We ran LAK on CaCuTeF (space group P4/nmm) and found that its formation energy is -2.05 eV/atom. When SnGeSeTe (space group R3m) is calculated with r2SCAN, the hole mass (harmonic mean over directions) is 0.190 m_e. When Li4BaN2 (space group I41/amd) is calculated with PET-OMAD-S (machine-learned potential), the shear modulus (Hill average) is 23.09 GPa, the Young's modulus (Hill average) is 60.25 GPa, the elastic constant C11 is 112.5 GPa, the elastic constant C12 is 0.94 GPa, the elastic constant C13 is 32.69 GPa and the elastic constant C33 is 108.8 GPa. When Cu₂GaAlOSe₃ (space group P1) is calculated with SevenNet-0 (machine-learned potential), the shear modulus (Hill average) is 20.29 GPa, the Young's modulus (Hill average) is 50.01 GPa, the Poisson's ratio (Hill average) is 0.233, the longitudinal speed of sound in a polycrystal is 3.367 km/s, the transverse speed of sound in a polycrystal is 1.987 km/s and the elastic Debye temperature is 244.6 K. When Na₂ThAs₂ (space group P3̄m1) (biaxial ε∥ = -1.2%, (112̄0) plane) is calculated with PBEsol (remark: without LO-TO splitting), the highest zone-center phonon frequency is 202 cm-1. When In₂Te (space group R3̄m) (external pressure of 6 GPa) is calculated with r2SCAN, the density of states within about 0.2 eV of the Fermi level is 0.306 states/eV per atom. We ran LDA on TiMoN (space group P4/nmm) and found that its density of states within about 0.2 eV of the Fermi level is 0.602 states/eV per atom. When CsCl₂ (space group I4/mmm) (under uniaxial strain of -1.5% in the [100] direction) is calculated with HSE06, the calculated smallest direct gap is 3.359 eV. We ran PET-MAD-S 1.6 (machine-learned potential) on HgZn₄STe₄ (space group R3m) (under uniaxial strain of +1% in the [11̄00] direction, other dimensions fixed) (remark: without LO-TO splitting) and found that its highest zone-center phonon frequency is 293 cm-1. When wolframite-type InNbO₄ is calculated with r2SCAN, the volume is 12.1 Å³/atom. When it is measured, the volume is 11.96 Å³/atom (diffraction). We ran PET-OMat-S (machine-learned potential) on V₂Au (space group C2/m) (under uniaxial strain of -2.4% in the [001] direction) and found that its volume is 14.8 Å³/atom. We ran r2SCAN on GaGeP (space group P3m1) and found that its hole mass (harmonic mean over directions) is 0.152 m_e.